Within vdW-DF3-opt1, MgPb2SnS4 (P2/m) is found to have a volume of 23.4 Å³/atom. Cs2KRbCa4Sb4 (I4mm) (uniaxial strain ∥ [100]: -1.5%, transverse dimensions constant) was studied in DFT (LDA), where its strain energy per atom equals 1.164 meV atom⁻¹ and its uniaxial stress (tension positive) equals -0.643 GPa. Sr4Te2BrCl3 (Cm) was studied in PET-OMat-S+D3(BJ) (machine-learned potential), where its heat of formation equals -2.32 eV atom⁻¹. Within DFT (r2SCAN), A-type Y2O3 (P-3m1) (+2.4% biaxial strain in the (0001) plane) (remark: without LO-TO splitting) is found to have a highest phonon wavenumber at q = 0 (without LO–TO splitting) of 480 cm^-1. Experiment gives unstrained Y2O3 (Ia-3) a highest zone-centre phonon of 592 cm⁻¹ (powder, Raman). Pb2Hg2SeTe3 (R-3m) was studied in DFT-PBEsol, where its volume equals 28.8 Å³/atom. Within HISS, MgTi2Cr (P4/mmm) (using the MgTi2Mo cell parameters) is found to have an electronic density of states near the Fermi level (within about 0.2 eV) of 0.265 states/eV per atom and a Fermi velocity averaged over the Fermi surface of 2.066 10⁵ m/s. Within DSH, GaAl2N3 (Imm2) is found to have a calculated band gap of 5.18 eV. As measured, GaAl2N3 (alloy, P63mc) has a band gap of 4.87 eV (film, optical transmittance and reflectance). In2Al3PAs4 (I-4m2) (under +3.6% shear between [001] and [100]) was studied in DFT (r2SCAN), where its mean nearest-neighbor separation equals 2.470 Å, its shortest In nearest-neighbour distance equals 2.597 Å and its longest In–X distance (X = first-shell neighbor) equals 2.629 Å. Within r²SCAN+D3(BJ), chalcopyrite CuBSe2 (+1% (001) biaxial strain) is found to have a total (electronic + ionic) dielectric constant of 9.8. InGa2Sb3 (C2221) was studied in PET-OMat-S (machine-learned potential), where its bulk modulus B equals 41 GPa. Ca2Pt2Sn (Immm) was studied in BEEF-vdW, where its heat of formation equals -0.90 eV atom⁻¹. Within hybrid DFT (HSE06), ordered LiCl0.75Br0.25 (Pm-3m) (-1.2% (001) biaxial strain) (remark: without LO-TO splitting) is found to have a highest phonon wavenumber at q = 0 (without LO–TO splitting) of 304 cm^-1.